DFT results

ScZr2MgN in P4/mmm was studied in SG4, where its K$_0$ equals 122 GPa.

Within PBEsol, TiMoGe$_2$Si$_2$ in Amm2 is found to have a K$_0$ of 166 GPa.

Within PBEsol, NbTa$_2$W$_3$ in P-3m1 is found to have a K$_0$ of 259 GPa.

Zr$_3$Rh$_2$In$_3$ in P-62m was studied in PET-OMAD-S (machine-learned potential), where its K$_0$ equals 121 GPa.

TiPt$_2$ in Cmcm was studied in MACE-MPA-0 (machine-learned potential), where its K$_0$ equals 197 GPa.

t-lanthanum orthovanadate was studied in PBEsol, where its K$_0$ equals 116 GPa. When LaVO4 (I41/amd) is measured, the bulk modulus is 93 GPa (nanostructure, high-pressure XRD).

Within PET-OMAD-S (machine-learned potential), W$_2$MoSi$_6$ in C222 is found to have a K$_0$ of 211 GPa.

Within PBEsol, BaPbSn$_2$F$_8$ in Imm2 is found to have a K$_0$ of 43 GPa.

Within SG4, silver aluminum ditelluride in P-4m2 is found to have a K$_0$ of 50 GPa.

SrIn$_2$PbCl$_6$ in R3 was studied in PET-MAD-S 1.6 (machine-learned potential), where its K$_0$ equals 16 GPa.

Within LDA, Cs$_3$AgBr$_4$ in Pm-3m is found to have a K$_0$ of 20 GPa.

Within PET-MAD-S 1.6 (machine-learned potential), In$_5$GaN$_2$P$_2$As$_2$ in P1 is found to have a K$_0$ of 79 GPa.

MgRuCuSi in F-43m was studied in SevenNet-0 (machine-learned potential), where its K$_0$ equals 174 GPa.

AgCuCl6 in R-3 was studied in PBEsol, where its K$_0$ equals 22 GPa.

InGaAlAs$_3$ in Pmm2 was studied in PBEsol, where its K$_0$ equals 65 GPa.

RbSnP in R3m was studied in PET-MAD-S 1.6 (machine-learned potential), where its K$_0$ equals 33 GPa.

Within PET-OMat-S (machine-learned potential), La$_5$YAl$_2$C$_2$ in I4/mmm is found to have a K$_0$ of 57 GPa.

WRuCo2 in I-4m2 was studied in PBEsol, where its K$_0$ equals 292 GPa.

ThOHI in R-3m was studied in SevenNet-0+D3(BJ) (machine-learned potential), where its K$_0$ equals 49 GPa.

Ga$_2$Al$_5$Sb$_7$ in R3m was studied in PBEsol, where its K$_0$ equals 53 GPa.

Within PET-OMat-S (machine-learned potential), MgTaRh2 in I4/mmm is found to have a K$_0$ of 185 GPa.

Within PBEsol, Na3CuAgAuC6 in Cm is found to have a K$_0$ of 46 GPa.

Within rVV10, Hf$_2$TiSnS$_4$Se$_4$ in C2/m (remark: doubtful: it relaxed to a cell whose proportions differ from the given one's by over 8%) is found to have a K$_0$ of 38 GPa.

Within PBEsol, Y4VP2Se in P2/m is found to have a K$_0$ of 76 GPa.

Ba$_2$NiZnAs$_2$ in P-6m2 was studied in PET-OMat-S (machine-learned potential), where its K$_0$ equals 43 GPa.

SrAgAl$_6$ in P4/mmm was studied in PBEsol, where its K$_0$ equals 67 GPa.

ZnIn$_2$ in I4/mcm was studied in r2SCAN, where its K$_0$ equals 51 GPa.

Within PBEsol+D3, LiCa$_2$PO in P4/mmm is found to have a K$_0$ of 75 GPa.

W2SiP in P4mm was studied in PBEsol, where its K$_0$ equals 255 GPa.

Within PBEsol, CaPdF$_5$ in C2/c is found to have a K$_0$ of 76 GPa.

FrAuS in Cmcm was studied in PET-MAD-S 1.6+D3(BJ) (machine-learned potential) (remark: doubtful: it relaxed to a cell whose proportions differ from the given one's by over 8%), where its K$_0$ equals 15 GPa.

Within PBEsol, NiWF6 in R-3 is found to have a K$_0$ of 29 GPa.